First-principles data

[r2SCAN-L] Fe2CdSi in P4/mmm: density of states N(E) averaged over approximately E_F ± 0.2 eV = 0.879 states/eV per atom, mean Fermi speed = 2.798 10⁵ m/s, spin polarisation in the vicinity of the Fermi level = -55.24 %, maximum local spin moment = 1.614 Bohr magnetons
[PBEsol] CaMgZn2Se4 in Pm, monoclinic: ΔE vs. Amm2 order = -19.09 meV/atom
[HSE06] Cs2InH5 in P4/mmm, tetragonal, uniaxial strain ∥ [110]: -1%: average electron effective mass = 0.41 m₀
[PET-OMat-S (machine-learned potential)] HgMg5Se4Te2 in P3m1, trigonal: G_Hill = 13.13 GPa, isotropic Young's modulus in the Voigt–Reuss–Hill (VRH) scheme = 35.48 GPa, C11 = 58.59 GPa, C12 = 32.81 GPa, C13 = 27.96 GPa, C33 = 61.95 GPa
[GFN1-xTB (tight binding)] CdPb4Se5 in I4/mmm, tetragonal: average volume per atom = 26 Å³ per atom
[r2SCAN] CePt2Zn3 in P6/mmm, hexagonal, -3% equibiaxial strain in (0001) (remark: doubtful): average volume per atom = 17 Å³ per atom
[PBEsol+DMFT] NaMnPO5 in P-1, triclinic: highest long-lived on-site d-electron moment in the paramagnetic (PM) phase = 2.882 Bohr magnetons, maximum instantaneous local moment of a d shell = 3.081 Bohr magnetons
[revTPSS] RbAlSbH in P63mc: ΔE_f = -0.4 eV per atom
[PET-OMat-S+D3(BJ) (machine-learned potential)] C26H28N4O2 in P2_1/c, monoclinic, pressure: 0.5 GPa: lowest optical-branch frequency at the BZ center (negative for an imaginary mode) = 42.20 cm⁻¹
[r2SCAN] Mg2Ti3GaO8 in R-3m: density of states N(E) averaged over approximately E_F ± 0.4 eV = 0.336 states/eV per atom, spin polarisation in the vicinity of the Fermi level = 85.84 %, maximum local spin moment = 0.832 Bohr magnetons
[evGW0@r2SCAN] ordered Cd0.75Hg0.25Te in Fmm2, orthorhombic, uniaxial ε_[110] = +1.5%, ε_⊥ = 0: computed E_g (direct) = 1.017 eV; vs experiment: Cd0.75Hg0.25Te (alloy, F-43m): optical gap 1.15 eV (film, electrodeposited as x = 0.72, annealed at 300 C with Hg loss, optical absorption)
[PBEsol] KLaHf2O6 in Amm2, orthorhombic: directionally averaged hole effective mass (harmonic mean) = 1.333 m₀
[MS2] rock-salt HgO in Fm-3m: average volume per atom = 14 Å³ per atom; vs experiment: HgO (Imm2): volume 16.13 Å³/atom (diffraction)
[SCAN0] C4H4GaI3N2 in P-1: computed E_g (direct) = 4.286 eV
[r2SCAN] UAgSi in P6_3/mmc, hexagonal: magnetization M = 1.0 μB/atom
[r2SCAN-L] D019 Fe3Ge, uniaxial ε_[0001] = +2.4%, ε_⊥ = 0: density of states N(E) averaged over approximately E_F ± 0.2 eV = 0.531 states/eV per atom, spin polarisation in the vicinity of the Fermi level = -19.72 %, maximum local spin moment = 2.297 Bohr magnetons; vs experiment: unstrained Fe3Ge (hexagonal kagome, Mn3Sn type, P63/mmc): ordered moment 2 μB (for Fe)
[TASK] Li2BaSiO4 in I-42m, tetragonal, -2% equibiaxial strain in (100): computed bandgap = 7.2 eV
[PBEsol+D3(BJ)] B2S2O9 in C2 (remark: doubtful): directionally averaged hole effective mass (harmonic mean) = 3.240 m₀
[r2SCAN] AuCuSe in Cmcm, orthorhombic: ρ_calc = 9.263 g/cm3, average nearest-neighbor distance ⟨d_NN⟩ = 2.446 Å, lattice parameter a = 4.043 Å, cell parameter along the b axis = 7.587 Å, lattice parameter c = 7.937 Å, ⟨d⟩ from the Se site to its 5 NNs = 2.448 Å
[MACE-MPA-0 (machine-learned potential)] Ti4InC2O in P-6m2: C44 = 52.96 GPa, Poisson's ratio (Voigt–Reuss–Hill average) = 0.287, aggregate compressional wave velocity V_P = 6.804 km s⁻¹, transverse wave speed c_T in a polycrystalline solid = 3.717 km s⁻¹, Debye temperature from elastic constants = 530.0 K
[r2SCAN] HfSn3O8 in C2/m: directionally averaged hole effective mass (harmonic mean) = 1.558 m₀
[PBEsol] TaMoCo4Al2 in P4/mmm, tetragonal, -0.75% equibiaxial strain in (001): (001) out-of-plane strain = 1.061 %
[optB88-vdW] ZnTe in R3m, rhombohedral: average volume per atom = 29 Å³ per atom; vs experiment: ZnTe (F-43m): volume 28.08 Å³/atom (diffraction)
[PBEsol] MnPt4CoNi3 in Imm2, orthorhombic, +3% equibiaxial strain in (001): density of states N(E) averaged over approximately E_F ± 0.2 eV = 1.126 states/eV per atom, spin polarisation in the vicinity of the Fermi level = -36.40 %, maximum local spin moment = 3.349 Bohr magnetons, energy relative to the unstrained structure = 27.90 meV/atom, average in-plane stress (tensile positive) = 11.17 GPa